{"formula": "LiAg3Be4P4", "sg": "I4mm", "xc": "GGA-PBE", "crystal density [g/cm3]": 4.739, "mean NN distance [Å]": 2.350, "a [Å]": 5.206, "unit-cell parameter c [Å]": 12.69, "average bond length from Li to its 9 closest atoms [Å]": 2.852, "average bond length from Ag to its 9 closest atoms [Å]": 2.872}
{"formula": "AlBN₂", "sg": "Amm2, no. 38", "xc": "rVV10", "crystal density [g/cm3]": 2.455, "mean NN distance [Å]": 1.557, "a [Å]": 6.403, "lattice constant b [Å]": 8.493, "unit-cell parameter c [Å]": 4.911, "average bond length from B to its 3 closest atoms [Å]": 1.497}
{"formula": "B1 lead(II) telluride", "case": "(001) surface, 9.6 Å film", "xc": "vdW-DF-cx", "remark": "doubtful: it includes the strain energy of another functional's geometry", "specific surface energy [J m⁻²]": 0.39}
{"formula": "ZrHf₂C₃", "sg": "P3̄m1, no. 164", "case": "neutral point defect V_Hf, 24-atom cell, from the pure elements", "xc": "MACE-MPA-0 (machine-learned potential)", "defect formation enthalpy ΔHf [eV]": 8.24}
{"formula": "In₄TeSeS₂", "case": "neutral point defect Te_S (site 1 of 2) in a sheet, 32-atom cell", "xc": "GGA-PBE", "remark": "doubtful", "CBM depth below vacuum [eV]": 4.43}
{"formula": "Bi₄Sb₂Te₉", "sg": "C2/m, no. 12", "xc": "MACE-MPA-0+D3(BJ) (machine-learned potential)", "ΔEf [eV/atom]": -0.22}
{"formula": "RuMoV₂", "sg": "Fm3̄m, no. 225", "case": "(110) surface, 6.4 Å film", "xc": "r²SCAN", "E_vac − EF [eV]": 4.77}
{"formula": "AlGa₄P₂As₃", "sg": "R3m, no. 160", "case": "(112̄0) surface, 3.9 Å film", "xc": "r²SCAN", "calculated energy gap [eV]": 1.99}
{"formula": "shandite-type Sn₂Co₃S₂", "xc": "GGA-PBEsol", "density of states within about 0.4 eV of the Fermi energy [states/eV per atom]": 0.537, "spin polarization near the Fermi level [%]": 17.08, "maximum spin magnetic moment on a single atom [Bohr magnetons]": 0.318, "observed": "ordered moment 0.3 μB (rhombohedral shandite, for Co, earlier transport measurements as cited)"}
{"formula": "ordered Ge₁.₅Si₁.₅N₄", "sg": "Pm, no. 6", "case": "point defect Al_Ge (site 2 of 3), 1 in 6", "xc": "GGA-PBEsol", "a [Å]": 7.827, "lattice constant b [Å]": 2.992, "unit-cell parameter c [Å]": 7.893, "mean distance between the dopant and its 4 nearest neighbours [Å]": 1.814, "ΔV_atom/V_atom [%]": 0.285}
{"formula": "zinc metastannate (ZnSnO₃)", "sg": "C2/m, no. 12", "case": "(001) surface, 12.0 Å film", "xc": "GGA-PBE", "VBM depth below vacuum [eV]": 7.64}
{"formula": "Sb₂Se₂Te", "sg": "R3m, no. 160", "case": "2D sheet, 2 layers", "xc": "PBE+D3(BJ)", "remark": "doubtful", "VBM depth below vacuum [eV]": 4.56}